Calculated properties

VFeCoGe (F-43m), on the lattice of VFeCoSi
functional: DFT-r2SCAN
net magnetic moment: 0.50 μB per atom
observed: unstrained VFeCoGe (alloy, Im-3m): saturation moment per atom = 0.4481 μB (100 K, magnetization isotherm to 3 T)

Fe2O3 (R-3c)
functional: DFT-r2SCAN
net magnetic moment: 0.40 μB per atom
observed: saturation moment per atom = 0.002 μB (α (hematite), in a saturating field, along perpendicular to [111], weak ferromagnetic moment of canted antiferromagnet)

Ca2MnO3 (Immm)
functional: DSH
net magnetic moment: 0.00 μB per atom

Heusler MnCo2Si, -1% biaxial strain in the (001) plane
functional: DFT-HSE06
net magnetic moment: 1.26 μB per atom
observed: unstrained MnCo2Si (full-Heusler, Fm-3m): saturation moment per atom = 1.27 μB (bulk)

MnCo4Cd2In (Pmmm)
functional: DFT-PBEsol
remark: doubtful
net magnetic moment: 0.76 μB per atom

MnNiIrPt (Pmmm)
functional: PBEsol+SOC
net magnetic moment: 0.89 μB per atom

HfRuVN3 (Imm2), on the lattice of HfTiVN3
functional: TM
net magnetic moment: 0.24 μB per atom

MgCeSn (I4/mmm), +2% biaxial strain in the (100) plane
functional: DFT (LDA)
net magnetic moment: 0.29 μB per atom

ZnNiO2 (Pmmm)
functional: N12
net magnetic moment: 0.00 μB per atom

MnTiF6 (Fm-3m), +1% uniaxial strain along [111]
functional: DD-RSH-CAM
net magnetic moment: 0.62 μB per atom

Ni2PdIn (P4/mmm), on the lattice of Ni2AuIn
functional: DFT-PBEsol
net magnetic moment: 0.10 μB per atom

L10 CoPt (P4/mmm)
functional: BLYP
net magnetic moment: 1.13 μB per atom
observed: net moment = 1.2 μB/atom

MnFe7 (Fm-3m)
functional: DFT-HSE06
net magnetic moment: 3.18 μB per atom

Mo2AlSb3 (P-4m2)
functional: rSCAN
net magnetic moment: 0.26 μB per atom

CuCrO2 (Cmcm), at 3 GPa
functional: DD-r²SCANH
net magnetic moment: 0.00 μB per atom

VCl2 (C2/m), +4.5% shear strain between [010] and [001]
functional: PBEsol+SOC
net magnetic moment: 0.00 μB per atom

rhombohedral LaFeO3, at 5 GPa
functional: DFT-PBEsol
net magnetic moment: 0.54 μB per atom
observed: LaFeO3 (orthorhombic perovskite, Pnma) at ambient pressure: saturation moment per atom = 0.0088 μB (single crystal, in a saturating field, weak ferromagnetic moment of canted antiferromagnet)

orthorhombic CuGeO3, +1% biaxial strain in the (001) plane
functional: HSE06+D3(BJ)
remark: not the ground state
net magnetic moment: 0.20 μB per atom

LaCo2Ga (R-3m)
functional: AM05
net magnetic moment: 0.16 μB per atom

Co2Si (Fm-3m), +2% biaxial strain in the (001) plane, other dimensions held
functional: DFT-HSE06
net magnetic moment: 0.44 μB per atom

Ca3ZnV2O8 (R-3m)
functional: DFT-r2SCAN
net magnetic moment: 0.14 μB per atom

ErPdSn (P-62m)
functional: DFT-r2SCAN
net magnetic moment: 0.96 μB per atom

GdCuMnGe2 (I-4m2), -3.6% biaxial strain in the (100) plane
functional: MVS
net magnetic moment: 2.17 μB per atom

R-phase BiFeO3, -1.5% uniaxial strain along [0001]
functional: PBEsol+U
net magnetic moment: 0.00 μB per atom
observed: BiFeO3 (perovskite): saturation moment per atom = 0.01 μB (in a saturating field, 5 K, weak ferromagnetism of canted antiferromagnet, epitaxial film, SQUID magnetometry)

Zr3V2CN4 (P3m1)
functional: DFT-r2SCAN
net magnetic moment: 0.26 μB per atom

ThCr2Si2-type LaCo2P2, at 6 GPa
functional: DFT-PBEsol
net magnetic moment: 0.17 μB per atom
observed: LaCo2P2 (tetragonal, I4/mmm) at ambient pressure: saturation moment per atom = 0.156 μB (magnetic measurement)

Sr2CaRuO6 (I4/m)
functional: DFT (LDA)
net magnetic moment: 0.17 μB per atom

Ce3Tl3Se2STe3 (Cm)
functional: PBEsol+SOC
net magnetic moment: 0.24 μB per atom

Fe2NiB2 (P2/m)
functional: HSE03
net magnetic moment: 1.24 μB per atom

WRuCoNi (Pmmm), +1% biaxial strain in the (001) plane
functional: DFT-r2SCAN
net magnetic moment: 0.30 μB per atom

VRuPtAu (Pmmm), +1.5% biaxial strain in the (100) plane
functional: DFT-r2SCAN
remark: doubtful
net magnetic moment: 0.06 μB per atom

BaRhSiO6 (P312)
functional: LAK
net magnetic moment: 0.32 μB per atom